Computed values

Cs$_4$K$_2$Ti$_2$O$_7$ (#14); r2SCAN; bulk modulus 34 GPa
Li$_3$Co$_4$Si$_8$ (#221); PBEsol; G-modulus 82 GPa; Young's modulus (Y) 209 GPa
Li$_4$Al$_3$NbO$_8$ (#194); r2SCAN; G-modulus 106 GPa; Young's modulus (Y) 259 GPa
Ni$_2$TiTe$_2$ (#164), start: r²SCAN; G0W0@r2SCAN; inelastic lifetime τ of 2 eV electrons in the G0W0 approximation 2.4 fs; electron λ$_{inel}$ (2 eV, G₀W₀) 0.6 nm; quasihole lifetime at 2 eV from one-shot GW 4.2 fs; hole λ$_{inel}$ (2 eV, G₀W₀) 0.5 nm; electron λ$_{inel}$ (5 eV, G₀W₀) 1.0 nm
Tl2HgInO4 (P4/mmm); r2SCAN, from the optical spectrum; plasma frequency of the conduction electrons 5.15 eV
LiGa$_6$Si (#74); r2SCAN+rVV10; ΔE$_f$ -0.09 eV/atom
Ac$_2$MgIn (#225), (111) surface; PBEsol; surface energy per unit area 0.85 J/m^2
Ba$_2$Au$_3$Zn (#69); r2SCAN; G-modulus 14 GPa; Young's modulus (Y) 38 GPa
AgNbO3 (R-3); r2SCAN; bulk modulus 108 GPa
Li$_5$Sr$_2$Mg$_2$O$_2$F$_9$ (#99); PBEsol, harmonic; lowest Γ-point optical phonon frequency (PBEsol, negative if imaginary) 21 1/cm; highest Γ-point phonon frequency without LO-TO splitting (PBEsol) 650 1/cm; lowest phonon frequency at cell-doubling q-points (PBEsol, negative if imaginary) 10 1/cm; most negative imaginary-mode wavenumber calculated with the PBEsol functional (0 if none) 0 1/cm; PBEsol highest phonon frequency ω$_{max}$ 728 1/cm; mean vibrational frequency calculated with the PBEsol functional 296 1/cm
Y$_2$PoO$_2$ (#139), temperature: 300; Boltzmann equation in PET-MAD, on a structure that the potential relaxed and DFT didn't; mean lattice thermal conductivity κ$_L$ at room temperature (BTE, machine learning potential) 10.90 W/(m K); phonon thermal conductivity in the direction of highest conductivity at room temperature from Boltzmann transport calculations with an ML potential 13.91 W/(m K); Boltzmann-transport lattice thermal conductivity κ$_l$ along the poorest-conducting direction at room temperature from a machine-learned force field 4.88 W/(m K); anisotropy factor κ$_{lat}$(max)/κ$_{lat}$(min) at room temperature from the BTE with MLIP force constants 2.85; average isotopically pure lattice thermal conductivity at room temperature (BTE, machine-learning potential) 10.91 W/(m K); phonon ⟨Γ/ω⟩ at room temperature (MLIP, BTE) 1.30 %
VSi2 (F222); r2SCAN; bulk modulus 189 GPa [expt.: VSi2 (P6222): bulk modulus = 167.2 GPa (single crystal, Hill average of measured single-crystal elastic constants)]